## Cs₆Ni₅F₁₆ in Cmce
r2SCAN with the gap of HSE06, with independent particles results
imaginary refractive index k of the film at 365 nm: 0.00
n (film, λ = 365 nm): 1.52

## Sr₃Y₂Ge₃O₁₂ garnet(211) slab
r²SCAN results
remark: may be polar
E_surf: 1.66 J m-2

## Ba6Ga3O in Cmc21
r²SCAN results
theoretical density: 4.32 g/cm^3
energy above the lowest-energy combination of other phases: 90 meV/atom
atomization energy per atom: 3.13 eV atom⁻¹
total density of states (TDOS) at E_F: 0.36 per eV per atom

## BaZnCl₄ in Pnna
HSE06+D3 results
E_f: -2.17 eV atom⁻¹

## ZrPtSn in F-43m
HSEsol results
E_f: -1.25 eV atom⁻¹

## Mg₂CdZnSe₄ in I4̄2m
an independent-particle absorption spectrum (r2SCAN+rVV10, shifted to G0W0's gap) results
Abbe coefficient: 17.0
E(α = 1 μm⁻¹): 3.32 eV
independent-particle birefringence Δn in the long-wavelength limit: 0.015
polarization-dependent absorption edge shift: 0.02 eV
zero-frequency IPA refractive index n(0): 2.20
high-frequency dielectric constant ε_∞ in the independent-particle approximation: 4.82

## In₂GeS in I4̄2d
HSE results
minimum vertical separation between the two lowest conduction bands near the CBM (HSE06, up to 5 eV): 1.66 eV

## high-pressure clinoenstatite (MgSiO3) in C2/c
r²SCAN results
BTE-calculated LTC along the a axis at 300 K using r2SCAN: 10.29 W/mK
phonon thermal conductivity along b at 300 K from r²SCAN Boltzmann transport calculations: 9.56 W/mK
lattice contribution to the c-axis thermal conductivity at 300 K from Boltzmann transport theory at the r2SCAN level: 16.32 W/mK
κ-weighted median phonon MFP (r2SCAN, BTE, 300 K): 34.6 nm
mean κ_lat at 300 K with no phonon–isotope scattering (r2SCAN phonon BTE): 12.77 W/mK
relative weight of four-phonon processes in the scattering of heat-conducting phonons at 300 K (r2SCAN Boltzmann transport): 6.0 %
lab value: MgSiO3 (enstatite, Pbca): thermal conductivity 4.34 W/(m K) (293 K), thermal conductivity 4.5 W/(m K) (298 K, average of literature measurements, mostly 20-35 C)

## Li2PbSiS4 in I-42m
r²SCAN results
bulk modulus B: 46 GPa

## Y₄Pd₃Al₁₆(001) slab in P4/mmm
r²SCAN results
E_surf: 1.16 J m-2

## LiRhHfO₄ in Imma
HSE results
calculated E_gap: 3.08 eV

## Dy3CuO in Cmcm, (041) surface
r²SCAN results
E_surf: 1.19 J m-2

## Zr3SnC in Pm-3m
r²SCAN results
E_f: -0.62 eV atom⁻¹

## Ca₅Au₂ in C2/c
r2SCAN+rVV10 results
difference in reflectivity between polarization directions at a wavelength of 1550 nm: 2 points

## PrInTe₂ in R3̄m
r2SCAN+rVV10 results
κ-weighted median phonon MFP (r2SCAN, BTE, 300 K): 12.2 nm
relative weight of four-phonon processes in the scattering of heat-conducting phonons at 300 K (r2SCAN Boltzmann transport): 19.0 %

## BaHo₂NiO₅ in Immm
r2SCAN+U results
cell volume per atom: 13.5 A^3/atom
lab value: volume 13.66 Å³/atom (diffraction)

## U₂V₂O₁₁ in P2₁/c
r²SCAN results
G-modulus: 21 GPa
Young modulus: 55 GPa

## orthorhombic Sr₂Si in Pnma
an independent-particle absorption spectrum (r2SCAN+rVV10, shifted to HSE06's gap) results
calculated absorption onset offset E_onset − E_g: 0.03 eV
refractive-index anisotropy at 589 nm: 0.812
refractive index n (λ = 589 nm): 4.14

## NiCu₇ in R3̄m
r²SCAN results
theoretical density: 9.27 g/cm^3
energy above the lowest-energy combination of other phases: 9 meV/atom
atomization energy per atom: 3.97 eV atom⁻¹
total density of states (TDOS) at E_F: 0.36 per eV per atom

## Ba3V2O7 in I4/mmm, element: V
PBEsol+U+V results
mean Hubbard parameter U from linear-response calculations: 6.61 eV
average metal–ligand intersite Hubbard V from linear response: 1.47 eV
d character of the VBM (PBEsol+U+V): 30 %

## Zr5In4Al in P4/mmm
r²SCAN results
E_f: -0.44 eV atom⁻¹

## perovskite BaSnO₃
HSE results
calculated E_gap: 2.64 eV
lab value: band gap 3.15 eV (powder, diffuse reflectance)

## Cs₂Mg₃Te₄ in Ibam
HSE results
calculated E_gap: 3.40 eV

## rhombohedral Al₄C₃ in R3̄m
HSE results
optical permittivity ε_opt: 7.03
frequency of the softest optical mode at the Brillouin-zone center: 178 1/cm
top of the phonon spectrum at Γ with the LO–TO correction applied: 890 1/cm

## Ba₄Zn₃Ga in Pmm2
r2SCAN+rVV10 results
spin polarization of the current (negative for minority spin): 0.00 %
v_F (rms): 3.37 10⁵ m/s
smallest principal value of the plasma frequency tensor: 1.23 eV
resistivity × mean free path (ρλ): 29.8 10⁻¹⁶ Ω m²
best-axis ρλ product: 15.7 10⁻¹⁶ Ω m²
resistivity scaling figure of merit ρ_0 × λ (worst axis): 97.2 10⁻¹⁶ Ω m²

## HfTi₂P in Cmcm
r²SCAN results
bulk modulus B: 152 GPa

## TiSn₄O₁₀ in P1̄
r²SCAN results
κ_L along the highest-κ direction at 300 K (r2SCAN, BTE): 21.97 W/mK

## Ti₃N₂ in Immm
r²SCAN results
bulk modulus B: 215 GPa

## YSc4O in Cmcm, (110) surface
r²SCAN results
E_surf: 1.17 J m-2

## Pd₃AgBi(112) slab in P2₁/m
r2SCAN+rVV10 results
electron work function: 4.61 eV

## ScAlN₂ in Pna2₁
HSE results
calculated lowest direct bandgap: 4.32 eV
theoretical density: 3.44 g/cm^3
energy above the lowest-energy combination of other phases: 176 meV/atom

## chalcopyrite CdSiSb₂
r2SCAN+rVV10 results
κ_L along the highest-κ direction at 300 K (r2SCAN, BTE): 6.05 W/mK